When plumbous oxide in Cmcm, orthorhombic is calculated with HSE06+D3, the calculated band gap is 2.41 eV. Experimentally, PbO (phase not stated) has a band gap of 2.0 eV (indirect).

When O11 Ta1 Ti3 V1 in P21/m, monoclinic is calculated with HSE06 hybrid DFT, the calculated band gap is 2.14 eV.

We ran HSE06 hybrid DFT on O11 S2 V2 in P21/c, monoclinic and found that its calculated band gap is 3.82 eV.

When Bi3 S6 Sc1 in P21/c, monoclinic is calculated with HSE06 hybrid DFT, the calculated band gap is 2.37 eV.

When Ba9 F2 Hf6 O23 Sc2 in I4/mmm, tetragonal is calculated with HSE06 hybrid DFT, the calculated band gap is 5.13 eV.

We ran r2SCAN+D4 on GaGeH3CO3 in R-3 and found that its calculated band gap is 4.43 eV.

We ran HSE06 hybrid DFT on magnesium diarsenate in P21/c, monoclinic and found that its calculated band gap is 5.38 eV.

When Ge5 N10 O6 Re4 Zn3 in R3m, rhombohedral is calculated with DD-r2SCANH with spin-orbit coupling, the calculated band gap is 2.49 eV.

We ran DFT (PBEsol) on Ca5 Ge10 Y4 in Cmmm, orthorhombic and found that its calculated band gap is 0.00 eV.

We ran HSE06 hybrid DFT on ZnAl2GeP4 in I-4 and found that its calculated band gap is 1.97 eV.

When Cs1 Li1 O1 in P21/c, monoclinic is calculated with optB86b-vdW, the calculated band gap is 2.62 eV.

We ran HSE06 hybrid DFT on Cu4 Hf1 Te4 in I-42m, tetragonal and found that its calculated band gap is 2.02 eV.

We ran HSE06 hybrid DFT on Al1 La1 O6 W1 in P-31c, trigonal and found that its calculated band gap is 4.65 eV.

When In3TaTe4 in I-43m is calculated with r2SCAN meta-GGA, the calculated band gap is 1.41 eV.

We ran HSE06 hybrid DFT on orthorhombic inverse perovskite Sr3SiO and found that its calculated band gap is 0.70 eV. As measured, it has an optical gap of 0.84 eV (from a Tauc plot for a direct gap, at room temperature, by diffuse reflectance, on a pressed powder).

We ran r2SCAN meta-GGA on Au1 Cs1 O12 U2 V2 in Pc, monoclinic and found that its calculated band gap is 1.85 eV.